With DFT-PBE, we obtain for K₂CrS₂ [Immm] a calculated least direct gap of 1.22 eV. In the lab, AgCuS (room-temperature orthorhombic (beta), Cmc21) shows a band gap of 0.9 eV (optical diffuse reflectance). Calculations on silver copper sulfide [Cmcm] with DFT (r2SCAN) yield a calculated least direct gap of 0.43 eV. In the lab, CaCd2P2 (P-3m1) shows a band gap of 1.58 eV (powder, photoluminescence). With BEEF-vdW, we obtain for CaCd2P2 [P-3m1] a calculated least direct gap of 0.90 eV. With DFT (r2SCAN), we obtain for GdBiCo₂O₆ [Pmc2₁] a calculated least direct gap of 0.83 eV. Calculations on VNICl3 [P-1] with hybrid DFT (HSE06) yield a calculated least direct gap of 2.43 eV. Calculations on Tl₂AgGaF₆ [Fm-3m] with hybrid DFT (HSE06) yield a calculated least direct gap of 4.71 eV and a density of 7.01 g/cm³. Calculations on LiLuGe2O6 [R3] with hybrid DFT (HSE06) yield a calculated least direct gap of 6.23 eV. With hybrid DFT (HSE06), we obtain for Ga₃AsS₃ [Cm] a calculated least direct gap of 1.91 eV. Calculations on AgAsP2S6 [P21] with hybrid DFT (HSE06) yield a calculated least direct gap of 2.77 eV. With hybrid DFT (HSE06), we obtain for LiGeBr3 [R3c] a calculated least direct gap of 3.56 eV. Calculations on Cu₂ZnSiPo₄ [I-4] with HSEsol yield a calculated least direct gap of 0.18 eV, a density of 7.57 g/cm³ and an energy above competing phases of 85 meV/atom. With r²SCAN+rVV10, we obtain for Mg2ScAlTe5 [P3m1] a calculated least direct gap of 0.47 eV.